First-principles data

r2SCAN gives DyMo6Se8 (space group R-3) a shear elastic modulus of 39 GPa and a Young modulus of 102 GPa.

r2SCAN gives F<sub>3</sub>Tl (space group Pnma) an electronic part of the relative permittivity at the r²SCAN level of 3.46.

r2SCAN predicts that O<sub>7</sub>Tl<sub>4</sub>V<sub>2</sub> (space group P-3m1) has a mean atomic volume of 18 A^3/atom. When it is measured, the volume is 18.17 Å³/atom (293 K, diffraction).

r²SCAN+rVV10 gives Cs<sub>2</sub>Hf<sub>6</sub>P<sub>3</sub>Te<sub>6</sub> (space group P-31m) a crystal density of 7.59 g cm⁻³, an energy relative to competing phases of -14 meV per atom, a cohesive energy (E<sub>coh</sub>) of 5.21 eV per atom and a DOS at E<sub>F</sub> of 0.29 per eV per atom.